Crystal & Space group & System & Method & Remark & Result & experimental value \\
\hline
ZnMgY$_4$S$_8$ & F$\bar{4}$3m, #216 & - & DFT (r2SCAN) & - & lattice parameter a 11.05 Å; ρ$_{calc}$ 3.454 g/cc; ⟨d$_{NN}$⟩ 2.523 Å; minimum distance from Mg to its nearest neighbors 2.474 Å; d$_{max}$ from Mg to its first coordination shell 2.474 Å & - \\
4H-Ge & - & biaxial ε$_∥$ = +1.5%, (0001) plane & DFT (PBE) & - & lattice parameter a 4.137 Å; length of lattice vector c 13.27 Å; ρ$_{calc}$ 4.907 g/cc; ⟨d$_{NN}$⟩ 2.507 Å; minimum distance from Ge to its nearest neighbors 2.494 Å; d$_{max}$ from Ge to its first coordination shell 2.522 Å & unstrained Ge (4-layer polytype, P63/mmc): a = 3.99, c = 13.107 Å (powder X-ray diffraction refinement); unstrained Ge (cubic, Fd-3m): density 5.33 g/cm³ (298 K) \\
In$_3$As$_2$Sb & P3m1, #156 & uniaxial strain ∥ [11$\bar{2}$0]: +0.75% & DFT (PBEsol) & - & lattice parameter a 4.407 Å; length of lattice vector c 10.80 Å; ρ$_{calc}$ 5.603 g/cc; ⟨d$_{NN}$⟩ 2.665 Å; minimum distance from Sb to its nearest neighbors 2.764 Å; d$_{max}$ from Sb to its first coordination shell 2.820 Å & - \\
Laves phase Bi$_2$K & - & - & DFT (r2SCAN) & - & lattice parameter a 9.542 Å; ρ$_{calc}$ 6.988 g/cc; ⟨d$_{NN}$⟩ 3.568 Å & a = 9.5 Å (C15 (Cu2Mg type)) \\
Ga5N2P3 & Imm2 & at 3 GPa & DFT (r2SCAN) & - & lattice parameter a 3.555 Å; unit-cell edge length b 18.08 Å; length of lattice vector c 4.943 Å; ρ$_{calc}$ 4.909 g/cc; ⟨d$_{NN}$⟩ 2.094 Å; average P-site bond length (4 nearest neighbors) 2.297 Å & - \\
HgTe & P3$_2$21, #154 & - & DFT (PBE) & doubtful & lattice parameter a 4.737 Å & - \\
Sb$_2$Se$_3$ & Pnma, #62 & biaxial ε$_∥$ = -2%, (100) plane & PBE+D3(BJ) & - & lattice parameter a 11.94 Å; unit-cell edge length b 3.908 Å; length of lattice vector c 11.10 Å; ρ$_{calc}$ 6.165 g/cc; ⟨d$_{NN}$⟩ 2.695 Å; minimum distance from Sb to its nearest neighbors 2.653 Å & Sb2Se3 (Pnma): a = 11.788, b = 3.979, c = 11.635 Å (300 K, powder XRD, on the paper's own axes); unstrained Sb2Se3 (orthorhombic, Pnma): density 5.81 g/cm³ (298 K) \\
Ni$_3$Eu$_2$Ge$_2$ & Pmma, #51 & - & PBE+U & - & lattice parameter a 9.180 Å; unit-cell edge length b 4.057 Å; length of lattice vector c 7.306 Å & - \\
Ga$_3$Ag$_3$TaY & P$\bar{4}$m2, #115 & biaxial ε$_∥$ = +1%, (110) plane & DFT (r2SCAN) & - & lattice parameter a 4.340 Å; length of lattice vector c 7.899 Å; ρ$_{calc}$ 8.959 g/cc; ⟨d$_{NN}$⟩ 2.850 Å; minimum distance from Y to its nearest neighbors 3.015 Å; d$_{max}$ from Y to its first coordination shell 3.116 Å & - \\
FeNi$_3$ & R$\bar{3}$m, #166 & - & DFT (PBEsol) & - & lattice parameter a 2.460 Å; length of lattice vector c 24.19 Å; ρ$_{calc}$ 9.115 g/cc; ⟨d$_{NN}$⟩ 2.460 Å & - \\
Ru$_2$SrBaO$_6$ & Imm2, #44 & biaxial ε$_∥$ = -2%, (001) plane & DFT (LDA) & - & lattice parameter a 5.398 Å; unit-cell edge length b 7.627 Å; length of lattice vector c 5.649 Å; ρ$_{calc}$ 7.470 g/cc; ⟨d$_{NN}$⟩ 2.062 Å; minimum distance from Ru to its nearest neighbors 1.917 Å & - \\
Zn2GeSiN4 & P21 & - & DFT (PBEsol) & - & lattice parameter a 5.345 Å; unit-cell edge length b 5.102 Å; length of lattice vector c 6.329 Å; ρ$_{calc}$ 5.532 g/cc; ⟨d$_{NN}$⟩ 1.842 Å; β (conventional cell) 90.27 deg & - \\
SnZrBa$_2$Se$_6$ & P4/mmm, #123 & - & DFT (PBEsol) & - & lattice parameter a 5.232 Å; length of lattice vector c 10.55 Å; ρ$_{calc}$ 5.509 g/cc; ⟨d$_{NN}$⟩ 2.826 Å & - \\
BeBr$_2$ & Ibam, #72 & uniaxial strain ∥ [001]: -1.5% & PBE+D3(BJ) & - & lattice parameter a 5.508 Å; unit-cell edge length b 10.49 Å; length of lattice vector c 5.416 Å; ρ$_{calc}$ 3.584 g/cc; ⟨d$_{NN}$⟩ 2.185 Å; minimum distance from Br to its nearest neighbors 2.185 Å & BeBr2 (Ibam): a = 5.569, b = 10.405, c = 5.543 Å (diffraction, on the paper's own axes); unstrained BeBr2 (orthorhombic, Ibam): density 3.465 g/cm³ (298 K) \\
CeSi & Pnma, #62 & - & DFT (PBE) & - & lattice parameter a 8.180 Å; unit-cell edge length b 3.889 Å; length of lattice vector c 5.852 Å; ρ$_{calc}$ 6.002 g/cc; ⟨d$_{NN}$⟩ 2.755 Å; minimum distance from Ce to its nearest neighbors 3.035 Å & a = 8.301, b = 3.966, c = 5.965 Å (295 K, neutron powder diffraction, on the paper's own axes), density 5.67 g/cm³ (X-ray density) \\
hcp Co & P63/mmc & +1% biaxial strain in the (0001) plane & DFT (PBEsol) & - & lattice parameter a 2.479 Å; length of lattice vector c 3.939 Å; ρ$_{calc}$ 9.336 g/cc; ⟨d$_{NN}$⟩ 2.435 Å; minimum distance from Co to its nearest neighbors 2.435 Å; d$_{max}$ from Co to its first coordination shell 2.479 Å & unstrained Co (hcp, P63/mmc): a = 2.51 Å (298 K); unstrained Co (hexagonal, P63/mmc): density 8.9 g/cm³ (298 K) \\
ScLiS$_2$ & R$\bar{3}$m, #166 & biaxial ε$_∥$ = -2%, (0001) plane & DFT (PBEsol) & - & lattice parameter a 3.573 Å; length of lattice vector c 18.20 Å; ρ$_{calc}$ 2.872 g/cc; ⟨d$_{NN}$⟩ 2.550 Å; minimum distance from Li to its nearest neighbors 2.582 Å; d$_{max}$ from Li to its first coordination shell 2.582 Å & unstrained ScLiS2 (R-3m): a = 3.687 Å (powder diffraction) \\
Al$_4$PAs$_2$Sb & Pm, #6 & biaxial ε$_∥$ = -1.5%, (010) plane & DFT (PBEsol) & - & lattice parameter a 6.556 Å; unit-cell edge length b 4.098 Å; length of lattice vector c 6.923 Å; ρ$_{calc}$ 3.665 g/cc; ⟨d$_{NN}$⟩ 2.426 Å; minimum distance from P to its nearest neighbors 2.342 Å & - \\
NbTa$_3$C$_4$ & C2/m, #12 & - & DFT (r2SCAN) & - & lattice parameter a 10.49 Å; unit-cell edge length b 3.159 Å; length of lattice vector c 5.480 Å; ρ$_{calc}$ 12.70 g/cc; ⟨d$_{NN}$⟩ 2.231 Å; β (conventional cell) 100.1 deg & - \\
W$_3$Zr$_2$N$_5$ & R$\bar{3}$m, #166 & at 20 GPa & DFT (PBEsol) & - & lattice parameter a 3.066 Å; length of lattice vector c 37.07 Å; ρ$_{calc}$ 13.27 g/cc; ⟨d$_{NN}$⟩ 2.133 Å; average W-site bond length (6 nearest neighbors) 2.134 Å & - \\
PtPdSi & Pm & - & DFT (PBEsol) & - & lattice parameter a 6.388 Å; unit-cell edge length b 3.520 Å; length of lattice vector c 6.467 Å; ρ$_{calc}$ 12.93 g/cc; ⟨d$_{NN}$⟩ 2.438 Å; β (conventional cell) 119.2 deg & - \\
AlB2N3 & R32 & at 1 GPa & rVV10 & - & lattice parameter a 4.709 Å; length of lattice vector c 19.03 Å; ρ$_{calc}$ 2.471 g/cc; ⟨d$_{NN}$⟩ 1.534 Å; minimum distance from N to its nearest neighbors 1.394 Å; d$_{max}$ from N to its first coordination shell 1.571 Å & - \\
Ti & P6/mmm & at 3 GPa & DFT (PBE) & - & lattice parameter a 4.532 Å; length of lattice vector c 2.804 Å; ρ$_{calc}$ 4.780 g/cc; ⟨d$_{NN}$⟩ 2.679 Å; minimum distance from Ti to its nearest neighbors 2.617 Å; d$_{max}$ from Ti to its first coordination shell 2.969 Å & Ti (α, hexagonal, P63/mmc) at ambient pressure: density 4.5 g/cm³; Ti (ω, hP2, P6/mmm) at ambient pressure: a = 4.625, c = 2.813 Å (metastable, decompressed) \\
MoTiN$_2$O$_2$ & C2/m, #12 & biaxial ε$_∥$ = +0.5%, (010) plane & DFT (PBEsol) & - & lattice parameter a 12.75 Å; unit-cell edge length b 3.710 Å; length of lattice vector c 6.626 Å; ρ$_{calc}$ 4.518 g/cc; ⟨d$_{NN}$⟩ 1.846 Å; minimum distance from O to its nearest neighbors 1.808 Å & - \\
B$_3$PSb$_2$ & P3m1, #156 & biaxial ε$_∥$ = +2%, (0001) plane & DFT (PBEsol) & - & lattice parameter a 3.615 Å; length of lattice vector c 8.652 Å; ρ$_{calc}$ 5.204 g/cc; ⟨d$_{NN}$⟩ 2.123 Å; minimum distance from B to its nearest neighbors 1.937 Å; d$_{max}$ from B to its first coordination shell 2.282 Å & - \\
Sn$_3$Ge$_2$SiN$_8$ & C2/m, #12 & uniaxial strain ∥ [001]: +1% & DFT (PBEsol) & - & lattice parameter a 10.44 Å; unit-cell edge length b 6.045 Å; length of lattice vector c 6.155 Å; ρ$_{calc}$ 6.718 g/cc; ⟨d$_{NN}$⟩ 1.990 Å; minimum distance from N to its nearest neighbors 1.943 Å & - \\
NdCrSO6 & P-31c & - & PBE+U & - & lattice parameter a 4.948 Å; length of lattice vector c 9.941 Å & - \\
ScInZn$_4$O$_7$ & P6$_3$/mmc, #194 & biaxial ε$_∥$ = +3%, (0001) plane & DFT (r2SCAN) & - & lattice parameter a 3.449 Å; length of lattice vector c 32.41 Å; ρ$_{calc}$ 5.303 g/cc; ⟨d$_{NN}$⟩ 1.999 Å; minimum distance from Zn to its nearest neighbors 1.954 Å; d$_{max}$ from Zn to its first coordination shell 2.065 Å & - \\
Li2Zn2GaSb & Pm & -3.6% biaxial strain in the (001) plane & DFT (PBE) & - & lattice parameter a 7.443 Å; unit-cell edge length b 4.254 Å; length of lattice vector c 9.950 Å; ρ$_{calc}$ 5.316 g/cc; ⟨d$_{NN}$⟩ 2.579 Å; minimum distance from Zn to its nearest neighbors 2.448 Å & - \\
Ti8Si7Ge & P2/m & -2.4% uniaxial strain along [100] & DFT (PBE) & - & lattice parameter a 4.139 Å; unit-cell edge length b 7.389 Å; length of lattice vector c 7.674 Å; ρ$_{calc}$ 4.614 g/cc; ⟨d$_{NN}$⟩ 2.649 Å; minimum distance from Si to its nearest neighbors 2.633 Å & - \\
AuFe$_2$SrGe & P4/nmm, #129 & - & DFT (PBE) & - & lattice parameter a 5.633 Å; length of lattice vector c 6.063 Å & - \\
Sb$_2$Te$_3$ & - & 2D slab & DFT (PBEsol) & - & lattice parameter a 4.224 Å; ⟨d$_{NN}$⟩ 3.005 Å; height difference Δz between the highest and lowest atoms 7.334 Å & - \\